Within r²SCAN, ZnSc4Hf(AsO4)6 (#44) is found to have a volume per atom of 11 Å³ per atom.

Mg3VS4 (R-3m) was studied in r2SCAN+rVV10, where its volume per atom equals 17 Å³ per atom.

Within r²SCAN, Ba3AgCrN3 (P63/m) is found to have a volume per atom of 24 Å³ per atom.

Zn2ZrTe4 (#166) was studied in r²SCAN, where its volume per atom equals 32 Å³ per atom.

SrMg11Ni24O36 (#65) was studied in r2SCAN+U, where its volume per atom equals 9 Å³ per atom.

Ti9Ni2Ru18B8 (#127) was studied in r²SCAN, where its volume per atom equals 12 Å³ per atom.

TiSnO3 (#148) was studied in HSE, where its volume per atom equals 17 Å³ per atom.

Within r2SCAN+D4, SbOCl (#62) is found to have a volume per atom of 22 Å³ per atom. As measured, SbOCl (P21/c) has a volume of 22.66 Å³/atom (diffraction).

Within r²SCAN, Be32NiTe32 (#160) is found to have a volume per atom of 22 Å³ per atom.

Within r2SCAN+rVV10, Hg(UO2)2(SeO4)3 (#2) is found to have a volume per atom of 15 Å³ per atom.

Ag2Te (I4132) was studied in r2SCAN+rVV10, where its volume per atom equals 23 Å³ per atom. Experiment gives Ag2Te (P21/c) a volume of 22.61 Å³/atom (diffraction).

BaLa4NiS4 (#63) was studied in r²SCAN, where its volume per atom equals 27 Å³ per atom.